1. In2TiO5 (space group Cmcm, orthorhombic): HSE06 calculated bandgap energy 4.22 eV
2. CaSiTeO6 (space group P312): a hybrid's calculation of manganese's light (HSE06 ΔSCF on r2SCAN+U's structure, scaled to measurement) Mn²⁺ photoluminescence (PL) energy 2.44 eV
3. UNi3 (space group P-4m2): r2SCAN atomic volume 13.7 A^3/atom
4. TlCu3O2 (space group P-3m1, trigonal), (0001) surface, a different cut: r2SCAN+rVV10 (remark: may be polar) surface energy σ 0.55 J/m2
5. SrZr3N4 (space group C2/m, monoclinic): r2SCAN net spin moment 0.00 Bohr magnetons per atom
6. GeTeO5 (space group P21/c, monoclinic), carriers: electrons: HSE06 minimum eigenvalue of the electron effective mass tensor at the HSE06 level 0.27 m_e, HSE06 electron effective mass along the heaviest direction 0.35 m_e, assured DOS mass md* for electrons from HSE06 0.30 m_e, n-type Fermi surface complexity factor Nv*K* from HSE06 1, assured Fermi surface complexity factor for electrons from HSE06 1, smallest HSE06 direct gap between the first and second conduction bands near the band edge 1.58 eV
7. Ge2ON2 (space group Cmc21, orthorhombic): r2SCAN+rVV10 atomic volume 13.6 A^3/atom; vs experimental value: volume = 13.68 Å³/atom (diffraction)
8. ThHfO4 (space group I41/a, tetragonal), O vacancy (V_O): the study of a defect (r2SCAN, against HSE06's band edges) energy to form one oxygen vacancy in the most reducing (O-poor) limit, with the Fermi level at the centre of the band gap -0.63 eV
9. TlCa3InTe4 (space group P-3m1, trigonal): r2SCAN atomic volume 33.4 A^3/atom
10. AgS3O10 (space group C2/c, monoclinic): HSE06 calculated bandgap energy 2.17 eV
11. KGdI4 (space group P-1): HSE06 calculated lowest direct bandgap 3.61 eV
12. GdHf7HO15 (space group P1, triclinic): r2SCAN bulk modulus B 199 GPa
13. La3Sb5O12 (space group I-43m, cubic): r2SCAN D_calc 5.77 g/cm3, ΔE vs. competing phases -44 meV per atom, E_coh per atom 5.30 eV per atom
14. BiCu3Se4 (space group I-42m), (102) surface: the study of adsorption in HSE06 (starting from r2SCAN's structures) DFT-HSE06 adsorption energy of atomic hydrogen -0.31 eV, DFT-HSE06 adsorption energy of atomic sulfur 0.81 eV, HSE06 adsorption energy of H relative to that of S -1.13 eV
15. Sr7SnN6 (space group Pbcn, orthorhombic): r2SCAN atomic volume 19.7 A^3/atom
16. ordered Zr0.25Ti0.75N (space group Pm-3m, cubic): r2SCAN net spin moment 0.00 Bohr magnetons per atom
17. In13Ge2B2As15S64 (space group P1): r2SCAN+rVV10 atomic volume 24.6 A^3/atom
18. Mn4Ni7Si6 (space group Im-3m, cubic), (111) surface, slab: large: RPBE H adsorption energy (RPBE) -0.39 eV, RPBE adsorption energy of CH3 0.41 eV, ΔE(*H) − ΔE(*CH3) (GGA-RPBE) -0.80 eV
19. MgS2O3 (space group Pnma, orthorhombic): r2SCAN D_calc 2.63 g/cm3, ΔE vs. competing phases 187 meV per atom, E_coh per atom 4.25 eV per atom
20. ordered In0.5Al0.5Sb (space group I-42d, tetragonal): r2SCAN+rVV10 atomic volume 31.7 A^3/atom
21. (NH4)2Cd(NH3)2(C2O4)Cl2 (space group P-1, triclinic): r2SCAN+rVV10 shear modulus G 5 GPa, Young's modulus 13 GPa
22. ScGe (space group P-62m, hexagonal): r2SCAN bulk modulus B 83 GPa
23. Mg4Cd10SnTe16 (space group Cm, monoclinic): r2SCAN+rVV10 bulk modulus B 35 GPa
24. GaZr4Sn3Te2Se2 (space group Pm, monoclinic), (10-2) surface: r2SCAN r2SCAN-calculated fluorine adsorption energy ΔE_F -1.83 eV